{"formula": "Al₃AsPSb(010) slab", "sg": "Imm2, No. 44", "case": "8.2 Å film", "xc": "HSE06", "computed band gap [eV]": 1.41}
{"formula": "Pt₂S₂Se₄Sn", "sg": "C2, No. 5", "case": "free-standing 2D crystal, 1 layer", "xc": "HSE06@PBE", "computed band gap [eV]": 2.35}
{"formula": "alpha-cristobalite germanium dioxide(100) slab", "sg": "P4₁2₁2, No. 92", "case": "9.9 Å film", "xc": "rSCAN", "computed band gap [eV]": 3.65, "measured": "bulk GeO2 (rutile, P42/mnm): band gap 4.6 eV (single crystal, spectroscopic ellipsometry)"}
{"formula": "La4N3H3", "sg": "P2/m", "xc": "HSE06", "computed band gap [eV]": 2.02}
{"formula": "stishovite (silica)", "sg": "P4₂/mnm, No. 136", "xc": "LDA", "computed band gap [eV]": 5.54, "measured": "optical gap 8.75 eV (single crystal, 290 K, optical absorption threshold)"}
{"formula": "Pb₄S₅Sn", "sg": "R-3m, No. 166", "xc": "PBE", "computed band gap [eV]": 0.27, "measured": "Pb0.8Sn0.2S (alloy, Pnma): band gap 1.22 eV (295 K, diffuse reflectance)"}
{"formula": "SrCaTi2O6", "sg": "I-42m", "xc": "PBEsol", "computed band gap [eV]": 2.23}
{"formula": "Ag₂Ga₂SrZr(100) slab", "sg": "Imm2, No. 44", "case": "6.4 Å film", "xc": "PBE", "computed band gap [eV]": 0.00}
{"formula": "GeN₈Si₂SnZn₄", "sg": "P1, No. 1", "xc": "PBE+D3", "computed band gap [eV]": 1.90}
{"formula": "Bi2Sb2Se3Te3", "sg": "C2/m", "case": "sheet, 1 layer", "xc": "r²SCAN+D4", "computed band gap [eV]": 0.90}
{"formula": "Ga₂SeTe", "sg": "R3m, No. 160", "case": "free-standing 2D crystal, 2 layers", "xc": "PBE+D3", "computed band gap [eV]": 0.91, "measured": "GaTe0.5Se0.5 (alloy, monoclinic, C2/m): band gap 1.8 eV (nanostructure, photoluminescence)"}
{"formula": "InSe₄V", "sg": "P2/m, No. 10", "case": "free-standing 2D crystal, 1 layer", "xc": "LDA", "computed band gap [eV]": 0.00}
{"formula": "NaBaBi", "sg": "P-62m", "case": "(10-10) surface, 14.8 Å film", "xc": "PBEsol", "computed band gap [eV]": 0.37}
{"formula": "antimony selenide (Sb₂Se₃)", "sg": "Pnma, No. 62", "case": "free-standing 2D crystal, 1 layer", "xc": "HSE06+D3(BJ)", "computed band gap [eV]": 1.37, "measured": "bulk Sb2Se3 (Pnma): band gap 1.2 eV (300 K)"}
{"formula": "AgCo(11-20) slab", "sg": "P-6m2, No. 187", "case": "6.7 Å film", "xc": "LDA", "computed band gap [eV]": 0.00}
{"formula": "tetragonal hafnium oxide(100) slab", "case": "14.2 Å film", "xc": "HSE06@PBE", "computed band gap [eV]": 5.57, "measured": "bulk HfO2 (phase not stated): band gap 5.8 eV"}